Compound & Space group & System & Method & Remark & Calculated E_gap [eV] & experimental value \\
\hline
MgTiO3 & C2/m & - & GW (G0W0 from r²SCAN) & - & 6.2 & MgTiO3 (geikielite, R-3): band gap = 3.7 eV \\
orthorhombic YHgGa2Al & F222, No. 22 & - & vdW-DF3-opt2 & - & 0.0 & - \\
ZnTiO3 & Cmc21 & +1.5% uniaxial strain along [010] & optB86b-vdW & - & 2.3 & unstrained ZnTiO3 (R-3): band gap = 3.06 eV \\
Ca3Cu2Zn2P4 & P-3m1 & - & mBEEF & - & 0.4 & - \\
tetragonal ordered Hg0.2Cd0.8Se & I-4, No. 82 & - & DFT-HSE06 & - & 1.1 & - \\
tetragonal BaBe2As2 & I4/mmm, No. 139 & - & DFT-HSE06 & - & 0.7 & - \\
tetragonal MoPt2Ni & P4/mmm, No. 123 & - & r²SCAN+rVV10 & - & 0.0 & - \\
hexagonal boron nitride & P-6m2, No. 187 & - & GFN1-xTB (tight binding) & - & 4.0 & optical gap = 6.04 eV (deep-UV cryogenic micro-photoluminescence of the exciton) \\
cubic Rb2BiIO6 & Fm-3m, No. 225 & at the lattice parameters of K2BiIO6 & DFT-HSE06 & doubtful: two programs disagree under PBEsol & 2.4 & - \\
monoclinic Re2MoS3Se2Te & Cm, No. 8 & - & HSEsol & - & 0.7 & - \\
rhombohedral magnesium carbodiimide & R-3m, No. 166 & (11-20) in-plane biaxial strain of +0.5% & DFT-HSE06 & - & 5.1 & - \\
rhombohedral SbP3 & R3, No. 146 & - & r²SCAN+rVV10 & - & 1.0 & - \\
trigonal ditantalum silicide & P-3m1, No. 164 & (10-10) in-plane biaxial strain of -3% & DFT-HSE06 & - & 0.0 & unstrained Ta2Si (I4/mcm): band gap = 0 eV (metallic, no gap) \\
tetragonal MgScTa & I4mm, No. 107 & at the lattice parameters of MgScZr & LAK & - & 0.0 & - \\
AgZnInSe3 & Cm & - & AK13 & - & 1.1 & - \\
Mg4PdSn & I422 & on the lattice of Mg4PdAl & DFT-HSE06 & - & 0.0 & - \\